Computed values

dimagnesium silicide (Fm-3m, #225) was studied in DFT-PBEsol, where its cell volume per atom equals 21.1 Å³ per atom. In the lab, it shows a volume of 21.34 Å³/atom (diffraction). Within DFT-PBEsol, niobium diantimonide (C2/m, #12) is found to have a cell volume per atom of 22.2 Å³ per atom. Measurements on it find a volume of 22.25 Å³/atom (130 K, diffraction). Within vdW-DF-cx, B2 rubidium chloride is found to have a cell volume per atom of 28.9 Å³ per atom. Experiment gives RbCl (Fm-3m) a volume of 35.60 Å³/atom (diffraction). elemental silicon was studied in PET-OMAD-S (machine-learned potential), where its cell volume per atom equals 20.1 Å³ per atom. Experimentally, it has a volume of 20.02 Å³/atom (298 K, diffraction). Li2ClF (P4/mmm, #123) was studied in DFT-r2SCAN, where its cell volume per atom equals 12.9 Å³ per atom. Al3Ni (Pm-3m, #221) was studied in MACE-MPA-0 (machine-learned potential), where its cell volume per atom equals 13.8 Å³ per atom. Sb4SeTe5 (C2/m, #12) was studied in rev-vdW-DF2, where its cell volume per atom equals 31.8 Å³ per atom. Within DFT-r2SCAN, SrAgAs (P63/mmc) is found to have a cell volume per atom of 24.9 Å³ per atom. In the lab, it shows a volume of 24.55 Å³/atom (diffraction). Within DFT-PBE, GaAl3B2P6 (Cm, #8) is found to have a cell volume per atom of 17.5 Å³ per atom. CsRbSnClI5 (Imm2) was studied in DFT-PBE, where its cell volume per atom equals 46.3 Å³ per atom. PbMgSeTe (R3m, #160) was studied in DFT-PBE, where its cell volume per atom equals 28.2 Å³ per atom. Within SevenNet-l3i5 (machine-learned potential), LaNi4Pt (Cmmm, #65) is found to have a cell volume per atom of 15.1 Å³ per atom. SrMg (Pm-3m, #221) was studied in PET-OMAD-S (machine-learned potential), where its cell volume per atom equals 35.1 Å³ per atom. Within MS2, 3C-carborundum (F-43m, #216) is found to have a cell volume per atom of 10.4 Å³ per atom. Experiment gives it a volume of 10.35 Å³/atom (diffraction). SrCaIr3O8 (R3m, #160) was studied in SevenNet-0 (machine-learned potential), where its cell volume per atom equals 13.9 Å³ per atom. SnGeTe2 (Cm, #8) was studied in DFT (LDA), where its cell volume per atom equals 27.9 Å³ per atom.